Calculated properties

TiTa2Al2 (P4/mbm, #127) by DFT (r2SCAN) → formation energy -0.25 eV/atom
Sb2O5 (C2/c, #15) by SevenNet-0 (machine-learned potential) → formation energy -1.30 eV/atom [lab value: formation enthalpy = -971.9 kJ/mol (298 K, Barin thermochemical tables)]
Au7AgCoSn3 (Imm2, #44) by hybrid DFT (HSE06) (remark: doubtful: it includes the strain energy of another functional's geometry) → formation energy -0.01 eV/atom
Ti4InPbN2 (P-6m2) by r²SCAN+rVV10 (remark: doubtful: it includes the strain energy of another functional's geometry) → formation energy -1.16 eV/atom
WMo6 (I4/mmm) by PET-OMat-S (machine-learned potential) → formation energy 0.00 eV/atom
Zn7Al (Fm-3m) by DFT (r2SCAN) → formation energy 0.04 eV/atom
Hf4GaGeSi2 (P-6m2) by DFT (r2SCAN) → formation energy -0.50 eV/atom
ordered Ga0.5Al0.5S (P-6m2, #187) by r²SCAN+D3(BJ) → formation energy -0.94 eV/atom
C14H4Br6N4 (P-1, #2) by optPBE-vdW → formation energy 0.01 eV/atom
Ba2Bi2S7 (Imma) by MACE-MPA-0 (machine-learned potential) → formation energy -0.75 eV/atom
Ta3GaC2 (P6_3/mmc, #194) by PET-OMAD-S (machine-learned potential) → formation energy -0.62 eV/atom
BeFeSi (I4mm, #107) by DFT (r2SCAN) → formation energy -0.26 eV/atom
Sr2LiAgP2 (Pmm2, #25) by DFT-PBEsol → formation energy -0.84 eV/atom
Cr2N (P4_2/mnm, #136) by rSCAN (remark: doubtful: it includes the strain energy of another functional's geometry) → formation energy -0.18 eV/atom [lab value: Cr2N (P-31m): formation enthalpy = -0.43364 eV/atom (298 K)]
AgAuCu3In (P3m1, #156) by PET-OMat-S (machine-learned potential) → formation energy 0.00 eV/atom
Mo4Se6TeS (P1, #1) by rev-vdW-DF2 (remark: doubtful: it includes the strain energy of another functional's geometry) → formation energy -0.53 eV/atom
Ba2Pt2Pd2P3 (I-4m2, #119) by hybrid DFT (HSE06) → formation energy -1.00 eV/atom
Sr2ScO3F (P4/nmm, #129) by DFT-PBEsol → formation energy -3.37 eV/atom
V3CoNi2Si3 (P3m1) by DFT-PBEsol → formation energy -0.14 eV/atom
stannite Ag2ZnGeSe4 by DFT (LDA) (remark: doubtful: it includes the strain energy of another functional's geometry) → formation energy -0.22 eV/atom
Sr4Sb2S (I4/mmm) by PET-MAD-S 1.6 (machine-learned potential) → formation energy -1.52 eV/atom
Co2WSi3 (P-4m2, #115) by SOGGA → formation energy -0.48 eV/atom
BaCdO2 (P4/nmm, #129) by DFT-PBEsol → formation energy -1.83 eV/atom
RbLiHgTe2 (I-4m2, #119) by DFT (r2SCAN) → formation energy -0.89 eV/atom